Computed values

| Compound | Space group | Case | Method | Remark | Result | measured |
|---|---|---|---|---|---|---|
| Mo2ReSSe5 | Cm | at 2 GPa | rev-vdW-DF2 | - | DOS within ~0.2 eV of EF 0.436 states/eV per atom | - |
| RuCo2AgCu4 | R-3m, No. 166 | - | r²SCAN | - | DOS within ~0.2 eV of EF 0.789 states/eV per atom; degree of spin polarisation around EF -65.66 %; highest spin magnetic moment among all atomic sites 1.912 μ_B | - |
| rock-salt yttrium arsenide | Fm-3m, No. 225 | - | PBEsol | - | DOS within ~0.2 eV of EF 0.117 states/eV per atom | - |
| ScNbRuIn | P4mm, No. 99 | - | WC | - | DOS within ~0.2 eV of EF 0.815 states/eV per atom; Fermi-surface average of vF 2.369 10⁵ m/s | - |
| Pd3S | Cmcm, No. 63 | - | r2SCAN-L | - | DOS within ~0.2 eV of EF 0.386 states/eV per atom | - |
| SiBiS | C2/m, No. 12 | with the lattice vectors of GeBiS | r2SCAN+rVV10 | doubtful: the k-mesh, or the interpolation on it, may be too coarse | DOS within ~0.2 eV of EF 0.132 states/eV per atom | - |
| Lu2C | P-3m1 | on the lattice of Sc2C | LDA | - | DOS within ~0.2 eV of EF 0.785 states/eV per atom; Fermi-surface average of vF 2.435 10⁵ m/s | - |
| Hf2PtGe | P2_1/m, No. 11 | (001) biaxial strain, ε = +1.5% | r2SCAN-L | - | DOS within ~0.2 eV of EF 0.620 states/eV per atom | - |
| Ru5NiCu4 | P3m1 | - | r²SCAN | - | DOS within ~0.2 eV of EF 0.784 states/eV per atom; degree of spin polarisation around EF -9.74 % | - |
| GdAg2Zn | C2/c, No. 15 | - | HSE06 | - | DOS within ~0.2 eV of EF 0.364 states/eV per atom; degree of spin polarisation around EF -1.84 %; highest spin magnetic moment among all atomic sites 7.170 μ_B | - |
| CaYAg2Ga4 | Amm2, No. 38 | - | r²SCAN | - | DOS within ~0.2 eV of EF 0.297 states/eV per atom | - |
| Fe2AlB2 MAB phase | - | - | HSE06 | - | DOS within ~0.2 eV of EF 0.105 states/eV per atom; degree of spin polarisation around EF 53.10 %; highest spin magnetic moment among all atomic sites 1.697 μ_B | ordered moment = 1.4 μB (orthorhombic AlFe2B2 type, for Fe, neutron powder diffraction) |